First-principles data

Crystal & Space group & Case & lab value & Functional & Remark & Result \\
\hline
MoWTe$_{3}$S & - & two-dimensional crystal & - & PBEsol & - & calculated energy gap 1.1 eV \\
CdSbSnBr & Pmmn & +1.5% uniaxial strain along [010] & - & PBEsol & - & unit-cell edge length a 4.053 Å; cell length b 4.316 Å; cell parameter along the c axis 12.55 Å; ρ$_{calc}$ 6.547 g/cm³; mean NN distance 3.029 Å; shortest Cd–neighbor distance in the first coordination shell 2.946 Å \\
Ca$_{3}$GeN & Pm-3m, No. 221 & - & volume = 21.53 Å³/atom (diffraction) & PBEsol & - & atomic volume 22 Å^3/atom \\
FeIr$_{2}$Ni$_{4}$Ge & P4/mmm, No. 123 & -0.5% (100) biaxial strain & - & PBE & - & DOS near E$_{F}$ (about ±0.2 eV) 0.812 states/eV per atom; spin polarization ratio near the Fermi energy -17.20 %; maximum local spin moment 2.863 μB; total energy per atom referenced to zero strain 0.819 meV/atom; ⟨σ$_{∥}$⟩ (tension positive) -2.056 GPa \\
hexagonal Gd$_{2}$O$_{3}$ & P-3m1, No. 164 & - & Gd2O3 (Ia-3): volume = 15.70 Å³/atom (diffraction) & MACE-MPA-0+D3(BJ) (machine-learned potential) & - & atomic volume 14 Å^3/atom \\
rutile GeO$_{2}$ & P4$_{2}$/mnm, No. 136 & +2.25% (110) biaxial strain & - & MACE-MPA-0 (machine-learned potential) & - & softest optical mode frequency at q = 0 (negative if unstable) 168.5 cm⁻¹ \\
Zr2TiNiSi4 & Pm & -1% uniaxial strain along [010] & - & PW91 & - & DOS near E$_{F}$ (about ±0.2 eV) 0.513 states/eV per atom \\
ZrSe$_{2}$ & - & two-dimensional crystal & - & GFN1-xTB (tight binding) & - & in-plane ⟨Y$_{2D}$⟩ 44.63 N/m \\
CaSrTi2O6 & Amm2 & - & - & r2SCAN & without LO-TO splitting & highest phonon wavenumber at q = 0 (without LO–TO splitting) 788 cm⁻¹ \\
hexagonal Eu$_{2}$O$_{3}$ & - & - & Eu2O3 (Ia-3): volume = 16.05 Å³/atom (diffraction) & MACE-MPA-0 (machine-learned potential) & - & atomic volume 15 Å^3/atom \\
Li2FeCoP2 & P-4m2 & -1% biaxial strain in the (001) plane & - & PBE & - & lattice strain perpendicular to the (001) planes 0.595 % \\
Cr$_{2}$Se$_{2}$Te & R3m, No. 160 & - & - & vdW-DF2 & doubtful: it includes the strain energy of another functional's geometry & heat of formation -0.4 eV atom⁻¹ \\
Li2BiVO6 & P4/m & at 6 GPa & - & PBE & - & unit-cell edge length a 5.298 Å; cell parameter along the c axis 3.938 Å; ρ$_{calc}$ 5.556 g/cm³; mean NN distance 1.985 Å; mean V-site bond distance (CN = 6) 1.893 Å \\
NbWS$_{4}$ & Cm, No. 8 & -2.4% (100) biaxial strain & - & GFN1-xTB (tight binding) & - & DOS near E$_{F}$ (about ±0.2 eV) 0.641 states/eV per atom; total energy per atom referenced to zero strain 11.48 meV/atom; ⟨σ$_{∥}$⟩ (tension positive) -5.096 GPa \\
Na$_{3}$AsSe$_{4}$ & P-42$_{1}$c, No. 114 & - & - & PBE+D3(BJ) & doubtful: it includes the strain energy of another functional's geometry & heat of formation -0.8 eV atom⁻¹ \\
AuHgPb$_{8}$ & C222, No. 21 & -1.5% (010) biaxial strain & - & PBE & - & ⟨σ$_{∥}$⟩ (tension positive) -0.544 GPa \\
Li$_{2}$HfO$_{3}$ & C2/m, No. 12 & +1% (001) biaxial strain & - & PET-OMAD-S (machine-learned potential) & - & total energy per atom referenced to zero strain 2.103 meV/atom; ⟨σ$_{∥}$⟩ (tension positive) 3.137 GPa \\
ordered CdSe$_{0.5}$Te$_{0.5}$ & P-4m2, No. 115 & - & - & PBE0@PBE & - & calculated energy gap 2.0 eV \\
Ca$_{3}$Os$_{2}$MnO$_{9}$ & Cmcm, No. 63 & - & - & PBE+U & - & maximum local spin moment 4.410 μB \\
corundum V$_{2}$O$_{3}$ & R-3c, No. 167 & sheared by +4.5% between the [11-20] and [1-100] axes & - & PBEsol & doubtful & DOS near E$_{F}$ (about ±0.2 eV) 0.331 states/eV per atom; spin polarization ratio near the Fermi energy 21.13 % \\
Rb$_{2}$PtC$_{2}$ & P-3m1, No. 164 & at the lattice parameters of Cs$_{2}$PtC$_{2}$ & - & CHGNet 0.3.0 (machine-learned potential) & - & softest optical mode frequency at q = 0 (negative if unstable) 11.93 cm⁻¹ \\
RhAgCuIn & Pmmm, No. 47 & - & - & vdW-DF-cx & - & softest optical mode frequency at q = 0 (negative if unstable) 112.5 cm⁻¹ \\
Sr2ZrHfO6 & I4/m & - & - & PBEsol & - & atomic volume 14 Å^3/atom \\
WMo3S8 & Imm2 & - & - & LDA & - & atomic volume 17 Å^3/atom \\